r2SCAN+U gives Cu$_{2}$F$_{10}$Ni$_{2}$Pd (space group P2$_{1}$/c) an average volume per atom of 11.8 A^3/atom.
r2SCAN predicts that AlNi$_{6}$Ta (space group P$\bar{6}$m2) has an average volume per atom of 11.5 A^3/atom.
r2SCAN+rVV10 predicts that Br$_{6}$Li$_{2}$Tc (space group C2/m) has an average volume per atom of 24.9 A^3/atom.
r2SCAN+U predicts that K3NiF6 (space group P21/c) has an average volume per atom of 15.8 A^3/atom.
rev-vdW-DF2 predicts that LiOTl (space group P3m1) has an average volume per atom of 16.1 A^3/atom.
r2SCAN predicts that CaSbZn (space group P$\bar{6}$m2) has an average volume per atom of 25.1 A^3/atom.
r2SCAN+rVV10 gives CTa$_{2}$Te$_{2}$ (space group P$\bar{3}$m1) an average volume per atom of 19.7 A^3/atom.
PBE gives Be$_{2}$CaN$_{2}$ (space group P$\bar{3}$m1) an average volume per atom of 9.2 A^3/atom. Experiment gives Be2CaN2 (I4/mcm) a volume of 10.64 Å³/atom (diffraction).
HSE06 predicts that BeCu$_{2}$O$_{3}$ (space group I$\bar{4}$m2) has an average volume per atom of 9.4 A^3/atom.
PBE predicts that Au$_{3}$SiU (space group I4mm) has an average volume per atom of 20.1 A^3/atom.
r2SCAN gives AsLaZr (space group I4/mmm) (treated as non-magnetic) an average volume per atom of 24.9 A^3/atom.
PBE predicts that Bi$_{2}$Ca$_{4}$Sb (space group I4/mcm) has an average volume per atom of 33.1 A^3/atom.
PBE gives InNTm$_{3}$ (space group Pm$\bar{3}$m) an average volume per atom of 21.2 A^3/atom. When InNTm3 (Pm-3m) is measured, the volume is 20.87 Å³/atom (diffraction).
r2SCAN predicts that Dy$_{4}$O$_{9}$Ra$_{3}$ (space group R$\bar{3}$c) (treated as non-magnetic) has an average volume per atom of 17.5 A^3/atom.
PBEsol gives Mg2CrH8 (space group I-42m) an average volume per atom of 7.4 A^3/atom.
r2SCAN gives BeFe$_{4}$Si$_{4}$ (space group I4mm) an average volume per atom of 9.9 A^3/atom.
r2SCAN+rVV10 predicts that AgAsBr$_{6}$Fr$_{2}$ (space group P4mm) has an average volume per atom of 33.1 A^3/atom.
r2SCAN gives As$_{2}$EuPd$_{2}$ (space group I4/mmm) an average volume per atom of 19.3 A^3/atom.
r2SCAN+U gives FeNa$_{2}$O$_{3}$ (space group Cmc2$_{1}$) an average volume per atom of 12.1 A^3/atom.
r2SCAN predicts that Lu2YB6 (space group P6/mmm) has an average volume per atom of 11.4 A^3/atom.
HSE06 predicts that beryllium carbonate (space group Cc) has an average volume per atom of 9.1 A^3/atom.
r2SCAN predicts that CaAuSb (space group P63mc) has an average volume per atom of 25.1 A^3/atom. Experimentally, CaAuSb (P63/mmc) has a volume of 23.85 Å³/atom (diffraction).
r2SCAN+U predicts that La2Be2GeO7 (space group P-421m) (no spin) has an average volume per atom of 12.2 A^3/atom. In experiments on La2Be2GeO7 (P-421m), the volume is 12.26 Å³/atom (diffraction).
PBE gives PtRhZn$_{2}$ (space group Fm$\bar{3}$m) an average volume per atom of 14.1 A^3/atom.